In experiments on the (110) surface of ZnTe (F-43m), the ionisation energy is 5.75 eV ((110) face). According to GGA-PBEsol, zinc blende ZnTe(1 1 0) (8.7 Å thick) has an IP of 5.3 eV.
In the lab, PbS (Fm-3m) shows an ionisation energy of 5 eV (photoemission threshold). According to revTPSS, the (0 0 1) surface of galena (PbS) (#225) (11.9 Å thick) has an IP of 4.5 eV.
At the HSE06@PBE level, the (11-20) surface of CuPt-ordered GaAlAs2 (R3m) (8.0 Å film) shows an IP of 5.5 eV.
According to GGA-PBEsol, the (11-20) surface of indium gallium antimonide InGaSb2 (#156) (4.5 Å thick) has an IP of 5.1 eV.
At the rSCAN level, a (001)-oriented slab of cesium iodide CsI (roughly 12 Å in thickness, outermost Cs sites occupied by Rb) shows an IP of 5.9 eV.
At the HSE level, CoSbS(0 0 1) (#198) (8.8 Å thick) (remark: doubtful: the step to a band edge, which was taken from another method's bands, may not hold here) shows an IP of 5.4 eV.
According to r²SCAN, In3NPAs(11-20) (#156) (7.9 Å thick) has an IP of 5.3 eV.
At the GGA-PBEsol level, YInTeSe(11-20) (#160) (8.4 Å thick) shows an IP of 4.1 eV.
According to GGA-PBEsol, a (010)-oriented slab of gallium aluminum phosphide GaAl2P3 (thickness ≈ 12 Å, indexed as {110} in the underlying cubic cell, As substituted for the outermost P) has an IP of 5.3 eV.
At the HSE06@PBE level, scheelite SrWO4(0 0 1) (11.8 Å thick) shows an IP of 8.4 eV.
At the PBE+D3(BJ) level, a 2D sheet of W3S4Se2 (#8) (1-layer) (remark: doubtful) shows an IP of 5.2 eV.
At the HSE06@PBE level, the (010) surface of GaAl4P4As (Cm) (7.9 Å film) shows an IP of 6.1 eV.
According to GGA-PBEsol, Pb6SSe2Te3(0 1 0) (#12) (13.2 Å thick) has an IP of 4.7 eV.
At the PBE+D3(BJ) level, a 2D sheet of zinc cadmium selenide ZnCd3Se4 (#121) (5-layer slab) shows an IP of 5.8 eV.
According to HSE06@PBE, a sheet of BiSb3Te6 has an IP of 5.2 eV.
According to r²SCAN, B1 YN(0 0 1) (12.3 Å thick) has an IP of 3.3 eV.
According to GGA-PBEsol, a neutral vacancy on the sulfur sublattice (V(S)) (site 2 of 4) in a sheet of W2MoS4Se2 (cell size N_atoms = 27) (remark: doubtful) has an IP of 5.8 eV.
At the GGA-PBE level, the (0 1 0) surface of calcium magnesium silicide CaMgSi (#62) (4.4 Å thick) shows an IP of 1.9 eV.
According to PBE+D3(BJ), a 2D sheet of bismuth indium selenide BiInSe3 (#160) (1-layer) (remark: doubtful) has an IP of 5.7 eV.
At the GGA-PBEsol level, the (11-20) surface of AgTlSe2 (R3m) (8.7 Å film) shows an IP of 5.2 eV.
At the GGA-PBE level, the (11-20) surface of Ga2CS (R3m) (8.8 Å film) shows an IP of 5.0 eV.
According to GGA-PBEsol, a 2D sheet of tantalum vanadium oxide TaVO5 (#11) (2-layer slab) has an IP of 8.6 eV.
At the GGA-PBE level, Na2LiGa3S3Se3(10-10) (#157) (11.1 Å thick) (remark: doubtful: the cells may differ in a second way, such as a distortion that only some of them made, so their differences needn't come from the stated change) shows an IP of 6.0 eV.
According to r²SCAN, alpha-quartz GeO2(10-11) (#154) (10.5 Å thick) has an IP of 8.0 eV.
At the r²SCAN level, the (1 1 0) surface of hieratite (K2SiF6) (5.7 Å thick) shows an IP of 8.7 eV.
At the WC level, Sc2TiSiO7(0 1 0) (#8) (12.9 Å thick) shows an IP of 6.3 eV.
At the HSE06@PBE level, a 2D sheet of cadmium mercury chloride Cd2HgCl6 (#12) (2-layer slab) shows an IP of 8.6 eV.
According to HSE06@PBE, a (110) film of GaP (about 10 Å thick) has an IP of 5.8 eV.
According to GGA-PBE, the (0 1 0) surface of hafnium zirconium titanium oxide Hf2ZrTiO8 (#35) (6.8 Å thick) has an IP of 7.3 eV.
At the DFT-LDA level, the (110) surface of AlTaO4 (C2/m) (7.2 Å film) shows an IP of 7.6 eV.
At the HSEsol level, the (11-20) surface of NaBeAs (P63/mmc) (5.7 Å film) shows an IP of 5.0 eV.
When MgO (Fm-3m) is measured, the ionisation energy is 6.7 eV (MIES). According to PW91, the (001) surface of MgO (Fm-3m) (4.2 Å film) has an IP of 5.3 eV.